Crystal & Space group & Theory & E_f [eV/atom] & lab value \\
\hline
bismuth magnesium platinum oxide Bi16Mg7PtO48 & Fmmm, #69 & r2SCANh & -1.28 & - \\
U2Al & P6/mmm & r2SCAN & -0.12 & - \\
YAG (Y3Al5O12) & Ia-3d & r2SCAN & -3.58 & formation enthalpy = -7177 kJ/mol (298 K, calorimetry) \\
VBe16Sn7Ge8As32 & P-4, #81 & r2SCAN & -0.23 & - \\
neodymium triformate & R3m, #160 & r2SCAN+rVV10 & -1.58 & - \\
Mo4Ni2N & Fd-3m & r2SCAN & -0.21 & - \\
intermetallic Sr3Ni2In3 & Cmcm, #63 & r2SCAN & -0.33 & - \\
intermetallic RuIr8 & I4/mmm, #139 & r2SCAN & -0.03 & - \\
Y4PtS2 & Cmcm & r2SCAN & -1.72 & - \\
intermetallic Ba3IrIn & P21/c, #14 & r2SCAN & -0.34 & - \\
LaZrSbO6 & P312, #149 & r2SCAN+rVV10 & -2.97 & - \\
MgAl2SiN4 & I-42m & r2SCAN+rVV10 & -1.51 & - \\
LiBiO2 & P4/nmm & vdW-DF3-opt2 & -1.59 & - \\
strontium platinum arsenide Sr2Pt8As & Amm2, #38 & r2SCAN & -0.72 & - \\
MgGa2GeN4 & Pmn21, #31 & HSE06 & -0.59 & - \\
zirconium copper antimonide Zr2CuSb3 & P21/m, #11 & r2SCAN+rVV10 & -0.54 & - \\